Q: What does rev-vdW-DF2 give for Li2WO4 (lithium tungstate) in R-3?
A: The volume is 13.7 Å³ per atom.
Measurements on Li2WO4 (R-3) find a volume of 13.61 Å³/atom (diffraction).